In the lab, unstrained NOTa (P21/c) shows a volume of 10.76 Å³/atom (diffraction). According to r²SCAN+D3(BJ)-ATM+SOC, β-NOTa (under biaxial strain of +1.6% in the (010) plane) has a volume per atom of 10.8 Å^3/atom.
According to HSE06, Ca₂PtB (calcium platinum boride) [R3m, rhombohedral] has a theoretical bandgap of 0.00 eV.
Measurements on Cs2PtCl6 (Fm-3m) at ambient pressure find a highest zone-centre phonon of 335 cm⁻¹ (powder, Raman). According to GGA-PBEsol, vacancy-ordered double perovskite Cs2PtCl6 [Fm-3m] (at 2 GPa) (remark: without LO-TO splitting) has an ω_max(Γ) of 340 cm⁻¹.
At the GGA-PBEsol level, Mg₃CdHg₂Se₆ (magnesium cadmium mercury selenide) [C2/m, monoclinic] (with the lattice vectors of Mg₃CdHg₂S₆) shows a mean nearest-neighbour distance of 2.402 Å and an average distance from the Se site to its 4 nearest neighbors of 2.518 Å.
According to GGA-PBEsol, the W-Cr-Fe compound W₂Cr₃Fe [Amm2, orthorhombic] has a compression modulus of 276 GPa.
According to vdW-DF2, VPt [P4/mmm] (remark: without LO-TO splitting) has an ω_max(Γ) of 201 cm⁻¹.
According to GGA-PBEsol, ZnHgO₂ (zinc mercury oxide) [R3̄m, rhombohedral] (remark: without LO-TO splitting) has an ω_max(Γ) of 642 cm⁻¹.
At the r²SCAN level, Nb₃CuN (niobium copper nitride) [Pm3̄m, cubic] shows a mean density of states in a window of roughly ±0.2 eV centred on E_F of 0.848 states/eV per atom, an isotropically averaged Drude plasma energy of 4.186 eV and a bulk resistivity × MFP, directional mean of 9.304 10⁻¹⁶ Ω m².
Measurements on Ga2Te3 (sphalerite, F-43m) find a band gap of 1.35 eV (298 K). According to DD-RSH-CAM, gallium(III) telluride [Cc, monoclinic] has a theoretical bandgap of 1.44 eV.
At the HSE06 level, the Ti-Nb-Ni compound Ti₂NbNi [Cmmm, orthorhombic] shows a mean density of states in a window of roughly ±0.4 eV centred on E_F of 0.817 states/eV per atom.
At the r²SCAN level, CdZn₃O₄ (cadmium zinc oxide) [Amm2, orthorhombic] shows a volume per atom of 13.4 Å^3/atom.
At the PET-OMat-S (machine-learned potential) level, the Mo-Ir compound MoIr₃ [P6₃/mmc, hexagonal] shows a lowest ω_opt(Γ) (< 0 if imaginary) of 82.13 cm⁻¹.
At the GGA-PBEsol level, L10 PtPd [P4/mmm] shows a room-temperature resistivity of 7.9 uOhm cm.
According to r²SCAN+D3(BJ), Sc8LiMg3 [Cm] has a volume per atom of 23.1 Å^3/atom.
According to WC, ZnCd₂S₃ (zinc cadmium sulfide) [Cmc2₁, orthorhombic] (remark: doubtful: it includes the strain energy of another functional's geometry) has a formation enthalpy of -0.68 eV/atom.
According to optB86b-vdW, the Ca-Pt-Au-Al compound Ca₂Pt₃Au₃Al₄ [Cmmm, orthorhombic] (remark: doubtful: the cell and its end members may not have kept one structure) has an excess enthalpy over a mechanical mixture of P6/mmm CaPt₃Al₂ and P6/mmm CaAu₃Al₂ of 23.12 meV/atom.